DFT results

DFT (PBEsol) gives BaSr3Ca2O6 [C2/m] a cell volume per atom of 16.4 Å³ per atom. r2SCAN meta-GGA gives ordered Ta1.5Nb0.5W [#123] a cell volume per atom of 17.2 Å³ per atom. r2SCAN meta-GGA gives InGa2BP4 [#160] (+1% isotropic strain within the (0001) plane) a cell volume per atom of 19.7 Å³ per atom. DFT (PBEsol) gives CsRb2InBr3Cl [#6] (+0.8% isotropic strain within the (001) plane) a cell volume per atom of 39.4 Å³ per atom. r2SCAN meta-GGA gives MgZn3Zr4Rh4 [#107] (uniaxially strained by -2.4% along [001]) a cell volume per atom of 16.5 Å³ per atom. DFT (PBEsol) predicts that SrPbWMoO8 [#82] has a cell volume per atom of 14.6 Å³ per atom. optB88-vdW predicts that Ba2GeSiN4 [#82] has a cell volume per atom of 15.6 Å³ per atom. MS1 gives TiCoAl [#107] (uniaxially strained by -1.5% along [001]) a cell volume per atom of 13.4 Å³ per atom. optPBE-vdW gives LaCoAl4Ge2 [R-3m] a cell volume per atom of 19.8 Å³ per atom. r²SCAN+SOC predicts that LaScCS [R3m] has a cell volume per atom of 19.2 Å³ per atom. BEEF-vdW gives Hg2Zn2Se3Te [Cm] (+2.4% biaxial strain in the (001) plane) a cell volume per atom of 29.9 Å³ per atom. PET-OMat-S (machine-learned potential) gives Sc6Co4NiPd [#139] a cell volume per atom of 15.9 Å³ per atom. DFT (PBEsol) predicts that CuSiP2 [#122] has a cell volume per atom of 17.5 Å³ per atom. vdW-DF2 gives BaAg2AlS4 [#23] a cell volume per atom of 25.1 Å³ per atom. vdW-DF3-opt1 gives NbWB2 [#38] a cell volume per atom of 10.8 Å³ per atom. SCAN+rVV10 predicts that Ni2Ga2Si [#164] has a cell volume per atom of 12.7 Å³ per atom. PET-OMAD-S (machine-learned potential) gives AgZr6Sn [#187] a cell volume per atom of 21.1 Å³ per atom. PBE0-1/3 gives Ag2HgSnS4 [#121] a cell volume per atom of 24.7 Å³ per atom. HSE06+D3(BJ) predicts that AsSbSeTe2 [#12] has a cell volume per atom of 26.6 Å³ per atom. BEEF-vdW gives Ti2TaAu [Ama2] a cell volume per atom of 17.2 Å³ per atom. SevenNet-0 (machine-learned potential) predicts that ordered Si0.5Ge0.125Sn0.375 [#35] has a cell volume per atom of 25.9 Å³ per atom. r²SCAN+rVV10 gives SrCoS2O8 [#12] a cell volume per atom of 12.7 Å³ per atom. PET-MAD-S 1.6+D3(BJ) (machine-learned potential) gives HfTi2S6 [#162] (-0.5% isotropic strain within the (0001) plane) a cell volume per atom of 19.9 Å³ per atom. PET-OMAD-S+D3(BJ) (machine-learned potential) predicts that Mg3HfTi2Ir3Al3 [Imm2] has a cell volume per atom of 14.9 Å³ per atom. HSE06 hybrid DFT predicts that Sc4PSe3 [#221] has a cell volume per atom of 19.7 Å³ per atom. r²SCAN+rVV10 predicts that K2Mg2SbP [#99] (superlattice with a 1 + 1 repeat) has a cell volume per atom of 28.0 Å³ per atom. PET-OMat-S (machine-learned potential) predicts that Ta3Nb4 [#139] (+0.75% isotropic strain within the (110) plane) has a cell volume per atom of 18.3 Å³ per atom. r²SCAN+D3(BJ) predicts that Mo3SnS6Se2 [#156] has a cell volume per atom of 19.6 Å³ per atom. PET-OMat-S (machine-learned potential) predicts that Hf2ZrPt3Zn3 [#38] has a cell volume per atom of 17.4 Å³ per atom. BEEF-vdW predicts that MnGaGe [#129] (uniaxially strained by -1.6% along [100]) (remark: doubtful) has a cell volume per atom of 15.4 Å³ per atom. r2SCAN meta-GGA predicts that MgNi2Al [#123] has a cell volume per atom of 12.7 Å³ per atom. r2SCAN meta-GGA gives D022 tantalum trialuminide [#139] (-1% isotropic strain within the (100) plane) a cell volume per atom of 15.4 Å³ per atom. When unstrained TaAl3 (I4/mmm) is measured, the volume is 15.75 Å³/atom (293 K, diffraction).